Simulation summary

When GaTe (C2/m) is measured, the volume is 29.94 Å³/atom (diffraction). With DFT-r2SCAN, we obtain for NaCl-type GaTe a mean atomic volume of 25.1 Å^3/atom.

Calculations on RbO (Cmce, #64) with DFT-r2SCAN yield a mean atomic volume of 22.1 Å^3/atom.

With r²SCAN+D3(BJ), we obtain for Ga$_2$BiAs (P$\bar{4}$m2, #115) a mean atomic volume of 26.7 Å^3/atom.

Calculations on Ti$_2$W$_2$Co$_2$CuAg (Pm, #6) (m/n superlattice, m = 1, n = 1) with DFT-PBEsol yield a mean atomic volume of 13.9 Å^3/atom.

Calculations on CsTlNiSe$_2$ (Imm2, #44) with MACE-MPA-0+D3(BJ) (machine-learned potential) yield a mean atomic volume of 28.3 Å^3/atom.

With r²SCAN+rVV10, we obtain for Cr4BC (P4/mbm) (2 + 2 superlattice) a mean atomic volume of 9.0 Å^3/atom.

With MACE-MPA-0 (machine-learned potential), we obtain for VSnO$_4$ (P$\bar{4}$2$_1$m, #113) (m/n superlattice, m = 2, n = 2) a mean atomic volume of 11.4 Å^3/atom.

With PET-OMat-S (machine-learned potential), we obtain for Ga$_4$N$_2$PAs (Amm2, #38) a mean atomic volume of 16.5 Å^3/atom.

In the lab, CdSe (P63mc) shows a volume of 28.05 Å³/atom (diffraction). Calculations on CdSe (P6$_3$/mmc, #194) with MACE-MPA-0 (machine-learned potential) yield a mean atomic volume of 23.9 Å^3/atom.

Calculations on SnPbTe2 (P4/mmm) (1 + 1 superlattice) with SevenNet-0 (machine-learned potential) yield a mean atomic volume of 34.3 Å^3/atom.

With SevenNet-0 (machine-learned potential), we obtain for Sc$_2$Ir$_4$SnGe (P4/nmm, #129) (m/n superlattice, m = 2, n = 2) a mean atomic volume of 16.1 Å^3/atom.

With PET-OMat-S (machine-learned potential), we obtain for Fe$_3$Co$_3$Pt$_2$ (P2$_1$/m, #11) (m/n superlattice, m = 2, n = 2) a mean atomic volume of 11.6 Å^3/atom.

Calculations on Fe$_4$Co$_2$SiGe (Pmn2$_1$, #31) (m/n superlattice, m = 2, n = 2) with DFT-PBEsol yield a mean atomic volume of 10.9 Å^3/atom.

With DFT-r2SCAN, we obtain for PbSn$_2$S$_2$Te (Cmc2$_1$, #36) a mean atomic volume of 31.7 Å^3/atom.

With DFT-r2SCAN, we obtain for K$_2$TaNbO$_6$ (R3m, #160) (m/n superlattice, m = 1, n = 1) a mean atomic volume of 12.8 Å^3/atom.

Calculations on Al$_2$S$_2$Te (I4$_1$md, #109) with DFT-PBEsol (remark: doubtful: two programs disagree under PBEsol) yield a mean atomic volume of 24.8 Å^3/atom.

Calculations on Al2Si2SbP (Pc) (2 + 2 superlattice) with PET-MAD-S 1.6 (machine-learned potential) yield a mean atomic volume of 23.1 Å^3/atom.

Calculations on LiBaCaCuO4 (Pmm2) (2 + 2 superlattice) with SevenNet-l3i5 (machine-learned potential) yield a mean atomic volume of 13.9 Å^3/atom.

Experimentally, TaS2 (Fmm2) has a volume of 35.06 Å³/atom (diffraction). With rVV10, we obtain for 6R-TaS2 (R3m) a mean atomic volume of 19.9 Å^3/atom.

Calculations on AuIn (Pnma, #62) with DFT-PBEsol yield a mean atomic volume of 20.7 Å^3/atom.

Calculations on YGe$_2$ (P6/mmm, #191) with DFT-PBEsol yield a mean atomic volume of 20.9 Å^3/atom.

With MS-PBEl, we obtain for Nb$_2$MoRu$_4$Ag (P4/mmm, #123) a mean atomic volume of 15.2 Å^3/atom.

With PET-MAD-S 1.6 (machine-learned potential), we obtain for Y$_3$GaN (Pm$\bar{3}$m, #221) a mean atomic volume of 21.5 Å^3/atom.

With MACE-MPA-0 (machine-learned potential), we obtain for SbInO3 (R3c) a mean atomic volume of 16.0 Å^3/atom.

Calculations on CsKBa$_2$Sb$_2$ (P$\bar{6}$m2, #187) (m/n superlattice, m = 2, n = 2) with DFT-PBEsol yield a mean atomic volume of 38.8 Å^3/atom.

Calculations on SrHgBi (P6$_3$mc, #186) with PET-MAD-S 1.6 (machine-learned potential) (remark: doubtful: it relaxed to a cell whose proportions differ from the given one's by over 8%) yield a mean atomic volume of 32.6 Å^3/atom.

Calculations on Cu$_4$TiGeSe$_3$S$_3$ (Cm, #8) (m/n superlattice, m = 2, n = 2) with DFT-r2SCAN yield a mean atomic volume of 19.9 Å^3/atom.

Calculations on YScC$_3$N$_6$ (P2$_1$/m, #11) (m/n superlattice, m = 2, n = 2) with DFT-r2SCAN yield a mean atomic volume of 11.9 Å^3/atom.

With EAM (force field), we obtain for Cu$_3$Al (Pmmn, #59) (remark: doubtful: it relaxed to a cell whose proportions differ from the given one's by over 8%) a mean atomic volume of 13.2 Å^3/atom.

With DFT-PBEsol, we obtain for CoPdNi$_6$Ge$_4$ (P4mm, #99) (m/n superlattice, m = 2, n = 2) a mean atomic volume of 12.3 Å^3/atom.

With PET-MAD-S 1.6 (machine-learned potential), we obtain for Lu$_4$Sb$_2$BiAs (R$\bar{3}$m, #166) (m/n superlattice, m = 2, n = 2) a mean atomic volume of 26.6 Å^3/atom.

With DFT-r2SCAN, we obtain for IrCo$_3$ (Imm2, #44) a mean atomic volume of 11.8 Å^3/atom.